* AlSb (aluminum antimonide): LDA volume 28.4 Å³/atom [measured: volume 28.86 Å³/atom (diffraction)]